Calculated properties

| Formula | Space group | System | Theory | Remark | Volume [Å³ per atom] | measured |
|---|---|---|---|---|---|---|
| MnVAsP | P3m1, no. 156 | at 1.5 GPa | DFT (PBEsol) | - | 13.4 | - |
| PtCo3Ge2Si2 | Pm, no. 6 | - | rev-vdW-DF2 | - | 13.4 | - |
| YbMg2SbBi | P3m1, no. 156 | - | SCAN | - | 28.4 | - |
| spinel NiCr2O4 | Fd-3m, no. 227 | - | DFT (PBEsol) | - | 9.9 | volume = 10.24 Å³/atom (302 K, diffraction) |
| InBN2 | Cm, no. 8 | +1% uniaxial strain along [010] | MACE-MPA-0 (machine-learned potential) | - | 11.9 | - |
| perovskite YCrO3 | - | -1.5% biaxial strain in the (001) plane | DFT (PBE) | not the ground state | 11.0 | - |
| Cu2ZnHfSe4 | I-4, no. 82 | - | MACE-MPA-0 (machine-learned potential) | - | 23.7 | - |
| Mo2TiVO8 | Pmmm | - | DFT (PBE) | - | 10.8 | - |
| NbZrSi2O8 | I-4m2, no. 119 | - | MACE-MPA-0 (machine-learned potential) | - | 11.1 | - |
| Ag2Ni2O3 | P2_12_12_1, no. 19 | - | PBE+U | - | 14.0 | - |
| YAl2BN4 | Pm | - | DFT (PBEsol) | - | 12.0 | - |
| PbSi2Ge3 | I-4m2 | - | AM05 | - | 24.8 | - |
| TiAl | P-6m2, no. 187 | -1% biaxial strain in the (0001) plane | MACE-MPA-0 (machine-learned potential) | - | 16.2 | - |
| ScAu2FeO4 | C2/m | -1% biaxial strain in the (001) plane | DFT (PBE) | - | 13.3 | - |
| MgAg2SiS4 | I-4 | - | DFT (PBEsol) | - | 21.0 | - |
| Fe6GaSn | P-6m2, no. 187 | spins alternating (0001) planes | DFT (PBE) | - | 12.8 | - |